compound & space group & system & experimental value & theory & calculated minimum vertical band gap [eV] \\
\hline
otavite (cadmium(II) carbonate) & - & +1.5% biaxial strain in the (10-10) plane & - & HSE06@PBE & 5.390 \\
PbAl2TiO6 & P4/mmm & - & - & HSE & 1.726 \\
Al1 As2 Ga3 Sb2 & Pmm2 & - & - & HSE06@PBE & 0.852 \\
Zn4SSe2Te & P3m1 & +2.4% biaxial strain in the (0001) plane & - & GW (G0W0@PBE) & 1.243 \\
Hf3GeO8 & P-43m & - & - & PBE0 & 6.902 \\
As1 Ga2 P1 & P3m1 & at 4.5 GPa & GaP0.5As0.5 (alloy, F-43m): smallest direct gap 2.04 eV (polycrystal, 1e+17 carriers per cm³, 300 K, electroreflectance) & HSE06@PBE & 1.796 \\
Ge1 Si2 & P3m1 & -1.6% biaxial strain in the (11-20) plane & - & GW (G0W0@PBE) & 1.721 \\
AgBiV4O12 & P-1 & at 5 GPa & - & GGA-PBEsol & 0.625 \\
Br3 Cl3 Cs2 Te1 & R3m & - & - & HSE03 & 3.093 \\
S1 Se1 Zn2 & P3m1 & +2% uniaxial strain along [11-20], other dimensions held & - & HSE06@PBE & 2.283 \\
Mg1 O2 Zn1 & R3m & - & Mg1 O2 Zn1 (alloy, P63mc): band gap 4.5 eV (film) & HSE06@PBE & 3.346 \\
BaTiO3 (barium metatitanate) & Amm2 & - & BaTiO3 (tetragonal, P4mm): smallest direct gap 3.13 eV (single crystal, 298 K, from k^2 extrapolation, optical absorption edge) & GW (G0W0@PBE) & 4.588 \\
LaYGa2O6 & P4/mmm & at 4 GPa & - & PBE0@PBE & 6.052 \\
Ge7Si3 & R3m & - & - & PBE0 & 1.637 \\
C6 Ge1 Si5 & P3m1 & -3% uniaxial strain along [11-20] & - & HSE06@PBE & 3.976 \\
orthorhombic indium orthovanadate & - & - & - & PBE0 & 5.413 \\
Al1 Ga1 N2 & P3m1 & - & - & GLLB-SC & 4.551 \\
Nb1 O5 Ta1 & Pm & -1% uniaxial strain along [001] & - & GGA-PBEsol & 2.506 \\
Ga3 In2 N9 Sc3 Y1 & P31m & - & - & GGA-PBEsol & 1.993 \\
Pt1 S5 Se1 Sn2 & Cm & - & - & r²SCAN+rVV10 & 1.335 \\
YAlB2N4 & P3m1 & - & - & HSE06@PBE & 1.984 \\
Ge1 O4 Si1 & P21/c & - & - & HSE06@PBE & 4.716 \\
Au4 Cl3 N3 & C2 & +3% uniaxial strain along [010] & - & GGA-PBEsol & 0.766 \\
K1 La1 O6 Sn2 & P4/mmm & at 10 GPa & - & GGA-PBEsol & 2.724 \\